rhombohedral Ga2B2N3P in R3m | hybrid DFT (HSE06) | calculated energy band gap 1.78 eV
orthorhombic Sn4CSi3 in Amm2, -0.5% biaxial strain in the (001) plane | DFT (LDA) | calculated energy band gap 0.00 eV
HgGa4P4Te in R3m | AM05 | calculated energy band gap 0.00 eV
monoclinic ZnGe2O5 in C2/c | evGW0@PBEsol | calculated energy band gap 4.37 eV
triclinic C8H12O4 in P-1, at 6 GPa | HSE06+D3(BJ) | calculated energy band gap 4.84 eV
tetragonal V2RhCo in P4/mmm, on the lattice of V2RhPt | DFT (r2SCAN) | calculated energy band gap 0.00 eV
ScSb3Se4Te2 in Cm, -2% uniaxial strain along [010] | revPBE0 | calculated energy band gap 1.53 eV
CuTiO3 in P-1 | mTASK | calculated energy band gap 1.39 eV
tetragonal magnesium dicarbide in P42/mnm | DD-RSH-CAM | calculated energy band gap 4.76 eV
orthorhombic LaCrC2 in Amm2, at 8 GPa | hybrid DFT (HSE06) | calculated energy band gap 0.00 eV
triclinic C52H46O4 in P-1 | rVV10 (remark: doubtful: the cell isn't fully relaxed) | calculated energy band gap 1.82 eV
BaZnGa2In in I-4m2 | SOGGA | calculated energy band gap 0.00 eV
tetragonal BaSr3Zr4O12 in P-42m, +1% biaxial strain in the (001) plane | hybrid DFT (HSE06) | calculated energy band gap 5.02 eV
B20 RuGe in P213, +0.75% uniaxial strain along [001] | hybrid DFT (HSE06) (remark: doubtful) | calculated energy band gap 0.58 eV [experimental value: unstrained RuGe (B20 cubic, P213): band gap 0.15 eV (ceramic, electrical resistivity)]
MgCd2ZnTe4 in R3m | DFT (PBEsol) | calculated energy band gap 0.83 eV
SrPb5Te6 in C2/m, -1.5% biaxial strain in the (001) plane | hybrid DFT (HSE06) | calculated energy band gap 1.50 eV